{"formula": "GdHAt2", "sg": "#194", "case": "at the lattice parameters of LuHAt2", "xc": "HSE06+D3(BJ)", "theoretical bandgap energy [eV]": 2.77}
{"formula": "wolframite-type MgWO4", "sg": "#13", "case": "ε_biax = -2% in the (001) plane", "xc": "PET-OMAD-S (machine-learned potential)", "strain-induced change in total energy [meV atom⁻¹]": 7.194, "half-trace of the in-plane stress tensor (compression negative) [GPa]": -5.482}
{"formula": "BeZnSn2As4", "sg": "#121", "xc": "HISS", "theoretical bandgap energy [eV]": 1.08}
{"formula": "CaPbF6", "sg": "#225", "case": "under an applied pressure of 2 GPa", "xc": "G0W0+BSE", "binding energy E_bind of the lowest momentum-direct exciton [eV]": 3.089, "lowest bright exciton energy [eV]": 5.261, "real part of the complex refractive index at 589 nm with excitonic effects": 1.447}
{"formula": "AlB2P2As", "sg": "#119", "case": "ε_biax = +2% in the (001) plane", "xc": "r2SCAN", "V/N [Å³ per atom]": 15.5}
{"formula": "hcp Ni", "xc": "HSE12", "V/N [Å³ per atom]": 12.1, "lab value": "Ni (Fm-3m): volume 10.94 Å³/atom (293 K, diffraction)"}
{"formula": "scheelite-type BaWO4", "case": "under an applied pressure of 1.5 GPa", "xc": "r2SCAN", "frequency of the lowest Γ-point optical mode (negative values denote imaginary frequencies) [1/cm]": 61.58, "mean high-frequency relative permittivity": 3.322, "long-wavelength refractive index n∞ averaged over polarisation directions": 1.823, "birefringence (ne − no)": 0.001, "lab value": "BaWO4 (I41/a) at ambient pressure: refractive index 1.84"}
{"formula": "In2Al2P3Sb", "sg": "R3m", "case": "+2% biaxial strain in the (11-20) plane", "xc": "r2SCAN", "frequency of the lowest Γ-point optical mode (negative values denote imaginary frequencies) [1/cm]": 46.41}
{"formula": "YIn2Ga2", "sg": "#139", "xc": "WC", "ΔEf [eV atom⁻¹]": -0.15}
{"formula": "Ca5Pd", "sg": "#189", "xc": "SCAN+rVV10", "V/N [Å³ per atom]": 33.0}
{"formula": "AgPdCuSn", "sg": "#119", "xc": "rev-vdW-DF2", "theoretical bandgap energy [eV]": 0.00}
{"formula": "Rb2SrCdCl6", "sg": "#225", "xc": "r2SCAN", "frequency of the lowest Γ-point optical mode (negative values denote imaginary frequencies) [1/cm]": -56.01, "mean high-frequency relative permittivity": 2.607, "long-wavelength refractive index n∞ averaged over polarisation directions": 1.615, "birefringence (ne − no)": 0.000}
{"formula": "Ta2TiAlN2", "sg": "P4/nmm", "xc": "HSE06", "V/N [Å³ per atom]": 12.3}
{"formula": "gamma-CuBr", "sg": "#216", "xc": "HSE06", "theoretical Eg^dir [eV]": 2.156, "lab value": "band gap 2.94 eV (298 K)"}
{"formula": "Ba2Rh", "sg": "#186", "xc": "PBEsol", "ρλ perpendicular to the c-axis [10⁻¹⁶ Ω m²]": 31.40, "product of resistivity and electron mean free path along the c direction [10⁻¹⁶ Ω m²]": 21.11, "νH": 0.297, "longitudinal sound speed in the polycrystalline material [km/s]": 1.974, "transverse elastic wave velocity in the polycrystal [km/s]": 1.062, "elastic Debye temperature θD [K]": 103.5}
{"formula": "La6Cd3In", "sg": "Pmm2", "xc": "r2SCAN", "ΔEf [eV atom⁻¹]": -0.33}